{"formula": "Na2B8O13", "sg": "P21/c", "xc": "r2SCAN+D3", "average volume per atom [Å³/atom]": 10.2, "observed": "volume 10.47 Å³/atom (diffraction)"}
{"formula": "cobalt titanate", "sg": "R-3", "xc": "r2SCAN+D3", "average volume per atom [Å³/atom]": 10.1, "observed": "volume 10.31 Å³/atom (diffraction)"}
{"formula": "AlB2-type holmium diboride", "xc": "r²SCAN", "average volume per atom [Å³/atom]": 11.9, "observed": "volume 11.85 Å³/atom (diffraction)"}
{"formula": "A15 Nb3Ir", "xc": "HSE06+D3", "average volume per atom [Å³/atom]": 16.2, "observed": "volume 16.89 Å³/atom (diffraction)"}